NbRu2Ag in Fm-3m / SevenNet-l3i5 (machine-learned potential) / lowest optical phonon frequency at Γ (imaginary shown as negative): 91.74 cm⁻¹
Cd3ZnS3Se in Pm / PET-MAD-S 1.6 (machine-learned potential) / lowest optical phonon frequency at Γ (imaginary shown as negative): 41.32 cm⁻¹
Ti3NbCo12 in Cmmm / PBE / DOS near EF (about ±0.4 eV): 1.193 states/eV per atom
SMoO6 in P4212 / PBEsol / volume: 13.4 Å³/atom [expt.: SMoO6 (C2/c): volume = 14.02 Å³/atom (diffraction)]
ScAlP2 in P3m1, at 4 GPa / GW (G0W0@PBEsol) / calculated Eg (direct): 2.636 eV
lead(II) titanate in Amm2, +1% biaxial strain parallel to (001) / PBE0 / calculated Eg (direct): 4.389 eV
Pb2SbNbO6 in Amm2 / PBE / largest O–ligand distance in the first coordination shell: 1.995 Å
ordered Cd0.5Zn0.5Te in P3m1, -1% uniaxial strain parallel to [11-20] / MACE-MPA-0 (machine-learned potential) / volume: 33.1 Å³/atom
ordered Hf0.5Zr0.5O2 in P21, +1.6% biaxial strain parallel to (100) / revPBE / hole effective mass (harmonic mean over directions): 2.801 mₑ
CdMnO2 in R-3m, at 5 GPa / PBE / magnetic moment per atom: 1.24 μ_B/atom
HfTaNb2N4 in Pmm2, -0.5% biaxial strain parallel to (001) / LDA / largest Nb–ligand distance in the first coordination shell: 2.207 Å / strain perpendicular to the (001) plane: 0.344 %
Sc2O2Te in I4/mmm / r2SCAN / hole effective mass (harmonic mean over directions): 0.381 mₑ